DFT results

Ni$_{3}$Sn$_{2}$Bi$_{2}$ (space group Cm, monoclinic)
functional: optB86b-vdW
remark: doubtful: it includes the strain energy of another functional's geometry
formation energy: -0.12 eV/atom

ordered Al$_{0.25}$Ga$_{0.75}$P (space group P$\bar{4}$3m, cubic), fixed AlIn$_{3}$P$_{4}$ cell
functional: GGA-PBEsol
remark: without LO-TO splitting
highest zone-center phonon: 338 cm-1

alpha-elemental tin (space group Fd$\bar{3}$m, cubic)
functional: WC
volume: 35.5 Å³/atom
experiment: volume 34.19 Å³/atom (diffraction)

YScIn$_{2}$N$_{4}$ (space group Pm, monoclinic), +3% biaxial strain parallel to (001)
functional: r²SCAN
electron effective mass: 0.20 m_e

YAlSi2O7 (space group C2/m)
functional: MACE-MPA-0 (machine-learned potential)
remark: without LO-TO splitting
highest zone-center phonon: 985 cm-1

WMoSe4, sheet, +1.2% biaxial strain in its plane
functional: GGA-PBEsol
ionization potential: 5.31 eV

gamma-HMnO$_{2}$ (space group P2$_{1}$/c, monoclinic), pressure: 4 GPa
functional: HSE06
magnetic moment: 0.00 μB/atom

Li$_{2}$NbVF$_{6}$ (space group R3, rhombohedral), under +3.38% shear between [0001] and [11$\bar{2}$0]
functional: r²SCAN
remark: doubtful
electron effective mass: 2.53 m_e

PbCdGeS4 (space group I-4)
functional: GGA-PBEsol
density: 4.542 g/cm³
mean distance to the nearest neighbour: 2.358 Å
lattice constant a: 6.551 Å
lattice constant c: 8.867 Å
mean distance from the S site to its 3 nearest neighbours: 2.535 Å

PdPtSe$_{4}$O$_{10}$ (space group P$\bar{1}$, triclinic), [001] axis strained uniaxially by +0.8%
functional: rVV10
lattice constant a: 5.737 Å
lattice constant b: 6.723 Å
lattice constant c: 7.130 Å
density: 5.418 g/cm³
mean distance to the nearest neighbour: 1.788 Å
shortest distance from Pd to its first shell of neighbours: 2.061 Å

zinc blende mercury(II) selenide (space group F$\bar{4}$3m, cubic)
functional: revPBE+D3(BJ)
longitudinal speed of sound in a polycrystal: 2.816 km/s
transverse speed of sound in a polycrystal: 1.154 km/s
elastic Debye temperature: 126.4 K
experiment: Debye temperature 151 K (zincblende, from elastic constants, low-temperature limit)

SrTiO$_{3}$ (strontium titanium trioxide) (space group P4mm, tetragonal)
functional: r2SCAN+rVV10
remark: doubtful
calculated smallest direct gap: 2.609 eV
experiment: SrTiO3 (cubic perovskite): smallest direct gap 3.75 eV (Γ-Γ)

K2TaSbO6 (space group P4/mmm), at 4 GPa
functional: GGA-PBEsol
volume: 12.4 Å³/atom

Sn$_{3}$SSe$_{5}$ (space group R3, rhombohedral), +0.75% biaxial strain parallel to (0001)
functional: PBE+D3
energy relative to the unstrained cell: 1.053 meV/atom
mean in-plane stress, positive in tension: 0.822 GPa

AlC2N (space group P2221)
functional: LDA
calculated smallest direct gap: 0.532 eV

TiZr$_{2}$VN$_{4}$ (space group P4mm, tetragonal)
functional: MACE-MPA-0 (machine-learned potential)
bulk modulus: 230 GPa